Simulation summary

MACE-MPA-0 (machine-learned potential) gives CuAlCr<sub>4</sub>S<sub>8</sub> (F-43m) an average volume per atom of 17.6 Å3/atom.

GGA-PBE gives beta-FeB (Pnma) (+2% biaxial strain in the (001) plane, other dimensions held) (remark: doubtful) an energy relative to the unstrained structure of 12.22 meV atom⁻¹.

rev-vdW-DF2 gives NbIr (Pmma) (remark: doubtful: it includes the strain energy of another functional's geometry) a formation energy of -0.51 eV per atom.

GGA-PBE predicts that RuSi<sub>2</sub> (P6/mmm) has a density of electronic states g(E) within roughly 0.2 eV on either side of the Fermi level of 0.582 states/eV per atom and a total energy relative to the CaF₂-type structure of 482.0 meV atom⁻¹.

LDA gives Cs<sub>3</sub>BrI<sub>2</sub> (P4/mmm) ((001) plane strained biaxially by +1.5%) a directional harmonic mean hole mass ⟨1/m<sub>h</sub>*⟩⁻¹ of 1.084 m_0, an energy relative to the unstrained structure of 2.159 meV atom⁻¹ and a half-trace of the in-plane stress tensor (compression negative) of 0.553 GPa.

GGA-PBE gives Ni<sub>4</sub>GeSi (Pmmn) a formation energy of -0.39 eV per atom.

PBEsol+D3(BJ) gives trigonal Se ((10-10) plane strained biaxially by -1.6%) (remark: doubtful: the gap is so narrow that the bands may be crossed or inverted) a calculated bandgap of 0.12 eV. Experiment gives unstrained Se (hexagonal, P3121) a band gap of 1.74 eV (300 K, direct).

HSEsol predicts that WMoO<sub>6</sub> (P4mm) has a calculated bandgap of 1.14 eV.

SevenNet-l3i5 (machine-learned potential) gives Ba<sub>2</sub>ZrSnO<sub>6</sub> (Fm-3m) (remark: without LO-TO splitting) a top zone-centre optical mode of 759 cm-1.

r²SCAN predicts that Cd5HgS6 (P3m1) (+2.25% shear strain between [0001] and [11-20]) has an average nearest-neighbor distance of 2.549 Å, a minimum first-shell coordination distance d<sub>min</sub> of S of 2.545 Å and a maximum distance from S to its first-shell neighbors of 2.572 Å.

GGA-PBEsol gives Ag<sub>3</sub>Sb (Pm-3m) a density of electronic states g(E) within roughly 0.2 eV on either side of the Fermi level of 0.289 states/eV per atom.

r²SCAN gives Zr2CN (P4/mmm) (+3% uniaxial strain along [001]) an average volume per atom of 12.8 Å3/atom.

GGA-PBEsol predicts that α-quartz SiO<sub>2</sub> has an average volume per atom of 12.9 Å3/atom. Experiment gives it a volume of 12.55 Å³/atom (diffraction).

GLLB-SC predicts that WMoSe2Te2 (P-6m2) has a directional harmonic mean hole mass ⟨1/m<sub>h</sub>*⟩⁻¹ of 0.618 m_0.

GGA-PBE gives In<sub>3</sub>AsSb<sub>2</sub> (I4/mmm) ((001) plane strained biaxially by -4.5%) an energy relative to the unstrained structure of 44.77 meV atom⁻¹ and a half-trace of the in-plane stress tensor (compression negative) of -4.076 GPa.

LDA gives C (Fd-3m) (+3% biaxial strain in the (001) plane, other dimensions held) a lowest optical phonon frequency at Γ (imaginary shown as negative) of 1247 cm-1.

GGA-PBE gives FeCoB<sub>2</sub> (Pmc2<sub>1</sub>) (uniaxial strain ε = +1.6% along [001]) an average volume per atom of 7.9 Å3/atom.

GGA-PBEsol predicts that KBe<sub>2</sub>BO<sub>3</sub>F<sub>2</sub> (R32) (at 10 gigapascals) has an ε<sub>s</sub> of 5.1.

RPBE gives CoCuSbP (P3m1) ((11-20) plane strained biaxially by +2%) an average volume per atom of 16.8 Å3/atom.

GGA-PBEsol predicts that FeNi (R-3m) has a crystal density of 8.770 g/cc, an average nearest-neighbor distance of 2.477 Å, a cell length a of 2.477 Å, a cell length c of 12.24 Å and an average distance from the Fe site to its 12 nearest neighbors of 2.484 Å. When FeNi (tetrataenite, P4/mmm) is measured, the density is 8.275 g/cm³ (calculated from cell).

PET-MAD-S 1.6 (machine-learned potential) gives Ta<sub>5</sub>VN<sub>6</sub> (P-6) a stiffness matrix element C44 of 172.3 GPa, a Poisson's ratio (Voigt–Reuss–Hill average) of 0.249, an isotropic aggregate V<sub>P</sub> of 6.146 km/s, a polycrystalline shear wave velocity of 3.552 km/s and a Debye temperature from elastic wave velocities of 525.9 K.

RPBE predicts that LaPdCu<sub>4</sub> (R3m) (at 12 gigapascals) has a density of electronic states g(E) within roughly 0.2 eV on either side of the Fermi level of 0.465 states/eV per atom.

PET-OMat-S (machine-learned potential) gives Mn2RhGa (P4/mmm) a lowest optical phonon frequency at Γ (imaginary shown as negative) of 145.2 cm-1.

rVV10 predicts that Pt2S2SeTe (P3m1) (remark: without LO-TO splitting) has a top zone-centre optical mode of 265 cm-1.

GGA-PBEsol predicts that CuTe (P6<sub>3</sub>/mmc) (at 2.5 gigapascals) has a density of electronic states g(E) within roughly 0.4 eV on either side of the Fermi level of 0.321 states/eV per atom.

GGA-PBEsol predicts that hcp Ag (P63/mmc) (-1.5% biaxial strain in the (0001) plane) has a cell length a of 2.828 Å, a cell length c of 4.738 Å, a crystal density of 10.92 g/cc, an average nearest-neighbor distance of 2.828 Å, a minimum first-shell coordination distance d<sub>min</sub> of Ag of 2.828 Å and a maximum distance from Ag to its first-shell neighbors of 2.877 Å. Experimentally, unstrained Ag (Fm-3m) has a density of 10.49 g/cm³ (at STP). Experimentally, unstrained Ag (P63/mmc) has a = 2.93, c = 4.79 Å (diffraction).

PET-OMAD-S (machine-learned potential) gives Ni<sub>2</sub>AlAs (Pmn2<sub>1</sub>) ((001) plane strained biaxially by +0.8%) an average volume per atom of 13.1 Å3/atom.

WC gives LiVF<sub>3</sub> (R-3) (+1% biaxial (0001) strain at constant perpendicular cell length) a calculated bandgap of 2.05 eV.

WC predicts that ZnCdGa4O8 (F-43m) has an average electron effective mass of 0.21 m_0.

LDA predicts that MoReS4 (P-6m2) has an average volume per atom of 16.6 Å3/atom.

GGA-PBE predicts that L12 Pd<sub>3</sub>Au ((110) plane strained biaxially by +2%) has a density of electronic states g(E) within roughly 0.2 eV on either side of the Fermi level of 1.337 states/eV per atom, an energy relative to the unstrained structure of 9.277 meV atom⁻¹ and a half-trace of the in-plane stress tensor (compression negative) of 4.586 GPa.

PET-OMAD-S (machine-learned potential) gives ZrMoN<sub>2</sub> (P-3m1) (P-3m1-ordered, unlike-pair fraction 8%) a formation energy of -1.01 eV per atom.